DFT results

Formula & Space group & Case & Method & Remark & Result & expt. \\
\hline
BaSr₂(PO₄)₂ & R3̄m & - & AFQMC on cohesion (against r2SCAN) & - & correction by AFQMC to the cohesive energy -0.05 eV per atom & - \\
chalcopyrite LiGaTe2 & I-42d & - & r2SCAN+rVV10 & - & volume 29.5 Å³/atom & - \\
chalcopyrite zinc silicon nitride & - & - & HSE06 & - & calculated band gap 4.59 eV & - \\
(110)-oriented Sr₂AuSb surface & Fm3̄m & - & r2SCAN+rVV10 & - & surface energy 0.70 J/m2 & - \\
(010)-oriented CaCoSi₂ surface & Cmcm & NSP calculation & r2SCAN & - & work function 2.65 eV & - \\
chalcopyrite lithium indium diselenide & - & - & GW (G₀W₀@HSE06) & - & calculated band gap 3.29 eV & LiInSe2 (orthorhombic, Pna21): band gap = 2.86 eV (direct) \\
(101̄)-oriented Na₄SnO₃ surface & Cc & - & r2SCAN & - & surface energy 0.52 J/m2 & - \\
ordered CdTe₀.₈Se₀.₂ & I4̄ & - & r2SCAN+rVV10 & - & volume 33.3 Å³/atom & - \\
RaAlSi₅O₂N₇ & P1 & - & r2SCAN & - & volume 12.3 Å³/atom & - \\
PbNdO & P4/nmm & - & HSE06 & 4f levels left out & calculated band gap 0.00 eV & - \\
Mg4Rh7As6 & Im-3m & - & r2SCAN & - & energy to give off solid Mg 1.21 eV per Mg atom; mass that the first step gives off as Mg 7.7 % & - \\
monoclinic ytterbium niobate & - & - & HSE06 & - & calculated least direct gap 4.53 eV & band gap = 4.9 eV (monoclinic fergusonite, powder, UV-vis diffuse reflectance) \\